First-principles data

InAlO3 (P63/mmc, hexagonal) was studied in DFT (PBEsol), where its calculated band gap equals 2.29 eV. Within DFT (PBEsol), As_Te in Li5GaN2Te (P4/mmm, tetragonal) (1 in every 4 substituted) is found to have a lattice constant a of 4.261 Å, a lattice constant c of 7.446 Å, a mean distance from the doped site to its 12 nearest neighbours of 2.777 Å and a change in volume per atom of -2.677 %. Within CHGNet 0.3.0 (machine-learned potential), GaNbO4(001) (C2/m, monoclinic) (film thickness 12.6 Å) is found to have a surface energy of 0.38 J/m2. Within DFT (PBEsol), the (110) surface of ScTaGe4 (F222) (6.6 Å film) is found to have a mean distance to the nearest neighbour of 2.556 Å, a distance between the film's outermost nuclei of 6.172 Å and a shortest distance between two atoms of 2.502 Å. In the lab, GeO2 (P3121) shows a volume of 13.54 Å³/atom (298 K, diffraction). Within PET-OMAD-S (machine-learned potential), alpha-quartz GeO2 (P3121) is found to have a volume of 13.6 Å³/atom. Va_Ga⁰ (site 1 of 2) in GaAl2N3 (Cm, monoclinic) (36-atom supercell) was studied in DFT (PBE), where its mean outward shift of the defect site's first shell of neighbours equals 0.163 Å and its largest shift of a host atom equals 0.170 Å. Within MACE-MPA-0+D3(BJ) (machine-learned potential), a neutral Se interstitial in Al2SeS (P-6m2) (32-atom cell, from the pure elements) is found to have a formation energy of -0.27 eV. Vanadium on the W site in WMoSe2Te2 (P-6m2, hexagonal) (1 in every 4 substituted) was studied in DFT (PBE) (remark: doubtful: it includes the strain energy of another functional's geometry), where its substitution energy equals -0.46 eV. The (100) surface of Ga5P2As3 (Imm2) (5.9 Å film) was studied in PBEsol+D3(BJ), where its electron affinity equals 4.91 eV. ScAg2(110) (I4/mmm, tetragonal) (film thickness 12.6 Å) was studied in vdW-DF-cx, where its density of states within about 0.2 eV of the Fermi level equals 0.665 states/eV per atom. W4SSe7 (Pm, monoclinic) was studied in r2SCAN+rVV10, where its lattice constant a equals 5.685 Å, its lattice constant b equals 3.283 Å and its lattice constant c equals 13.09 Å. W5Mo2(110) (C2/m, monoclinic) (film thickness 4.3 Å) was studied in PET-OMat-S (machine-learned potential), where its surface energy equals 3.16 J/m2. Within DFT (r2SCAN), N_O in α-SnO (1 in every 16 substituted) is found to have a density of states within about 0.4 eV of the Fermi level of 0.083 states/eV per atom. Within revPBE+D3(BJ), a two-dimensional structure of Sn4TeS3Se4 (P3m1, trigonal) (2L) is found to have a calculated smallest direct gap of 0.711 eV. Cd_In (site 2 of 2) in Ag3Cu3In2 (Pmm2, orthorhombic) (x_Cd = 25%) was studied in DFT (PBEsol), where its density of states within about 0.4 eV of the Fermi level equals 0.297 states/eV per atom. Within DFT (PBEsol), double perovskite MgLa2TiO6(010) (film thickness 5.6 Å) is found to have a calculated band gap of 3.33 eV. Al_i⁰ in GaAl4As3Sb2 (Cm, monoclinic) (30-atom supercell, elemental reference states) was studied in PBE+D3 (remark: doubtful: it includes the strain energy of another functional's geometry), where its formation energy equals 2.45 eV. Within DFT (r2SCAN), Zn substituting for Al (site 1 of 5) in WMoAl10 (P312) (3.33% Zn) is found to have a density of states within about 0.4 eV of the Fermi level of 0.188 states/eV per atom. The (010) surface of Ga2GeSiO7 (Cm) (12.2 Å film) was studied in r2SCAN+D3(BJ), where its ionization potential equals 7.60 eV. Cu2CdTiS4(100) (I-42m, tetragonal) (film thickness 10.9 Å) was studied in DFT (PBE), where its electron affinity equals 5.52 eV. Within DFT (PBEsol), MgCd2ZnS4(11-20) (P3m1, trigonal) (film thickness 10.0 Å) is found to have a mean distance to the nearest neighbour of 2.392 Å, a distance between the film's outermost nuclei of 8.628 Å and a shortest distance between two atoms of 2.244 Å. Ag2In3(10-10) (P-3m1, trigonal) (film thickness 12.4 Å) was studied in DFT (PBE), where its density of states within about 0.2 eV of the Fermi level equals 0.482 states/eV per atom. Heusler MnNi2Sb(110) (Fm-3m, cubic) (film thickness 4.2 Å) was studied in RPBE, where its surface energy equals 1.08 J/m2. In experiments on ZrN (Fm-3m), the band gap is 0 eV (NaCl type, a metal, no gap). rock-salt ZrN (Fm-3m) was studied in RPBE, where its calculated band gap equals 0.00 eV. Ti2Rh5Cu2Al5 (P4mm, tetragonal) was studied in DFT (r2SCAN) (remark: doubtful: it includes the strain energy of another functional's geometry), where its formation energy equals -0.84 eV/atom. Within DFT (PBEsol), Ge2SbGaTe5 (P3m1, trigonal) is found to have a density of states within about 0.4 eV of the Fermi level of 0.344 states/eV per atom. Within r2SCAN+rVV10, a two-dimensional structure of 1T-HfS2 (2L) is found to have an ionization potential of 6.70 eV. The (11-20) surface of CoNiGeSi3 (R3m) (5.7 Å film) was studied in DFT (r2SCAN), where its density of states within about 0.2 eV of the Fermi level equals 0.537 states/eV per atom. Within DFT (PBEsol), Va_Be⁰ in α-quartz BeF2 (P3121, trigonal) (Be-rich case, periodic cell with 27 atoms) (remark: doubtful: it includes the strain energy of another functional's geometry) is found to have a formation energy of 12.15 eV. Within r2SCAN+SOC, Zintl phase NaTl(001) (film thickness 5.8 Å) is found to have a work function of 2.82 eV. The (0001) surface of beta-Ge3N4 (P63/m) (7.8 Å film) was studied in HSE06+D3(BJ), where its calculated band gap equals 1.80 eV. FeSi-type RuSi(001) (P213, cubic) (film thickness 7.1 Å) was studied in DFT (PBE), where its mean distance to the nearest neighbour equals 2.428 Å, its distance between the film's outermost nuclei equals 5.476 Å and its shortest distance between two atoms equals 2.417 Å.